{"compound": "Ag3Cu3Sn2", "space_group": "Pmm2", "system": "-3% isotropic strain within the (001) plane", "method": "DFT-PBEsol", "lattice constant a [Å]": 4.351, "lattice constant b [Å]": 5.630, "lattice constant c [Å]": 5.205, "density [g/cm³]": 9.790, "mean distance to the nearest neighbour [Å]": 2.703, "shortest distance from Ag to its first shell of neighbours [Å]": 2.705}
{"compound": "MnP-type NiSi", "system": "+2.4% isotropic strain within the (100) plane", "measured": "NiSi (Pnma): a = 5.18, b = 3.34, c = 5.62 Å (diffraction, on the paper's own axes); unstrained NiSi (Pnma): density = 5.92 g/cm³", "method": "DFT-PBE", "lattice constant a [Å]": 5.056, "lattice constant b [Å]": 3.471, "lattice constant c [Å]": 5.738, "density [g/cm³]": 5.725, "mean distance to the nearest neighbour [Å]": 2.299, "shortest distance from Si to its first shell of neighbours [Å]": 2.299}
{"compound": "GeO2", "space_group": "Cc", "measured": "GeO2 (α): density = 6.239 g/cm³", "method": "DFT-PBE", "lattice constant a [Å]": 5.199, "lattice constant b [Å]": 9.032, "lattice constant c [Å]": 8.639, "density [g/cm³]": 3.427, "mean distance to the nearest neighbour [Å]": 1.760, "β of the conventional cell [°]": 91.36}
{"compound": "rhombohedral Bi", "measured": "a = 4.54, c = 11.86 Å (rhombohedral, 300 K, hexagonal axes), density = 9.8 g/cm³ (rhombohedral, 298 K)", "method": "DFT-PBE", "lattice constant a [Å]": 4.585, "lattice constant c [Å]": 12.14, "density [g/cm³]": 9.419, "mean distance to the nearest neighbour [Å]": 3.108, "shortest distance from Bi to its first shell of neighbours [Å]": 3.108, "longest distance from Bi to its first shell of neighbours [Å]": 3.108}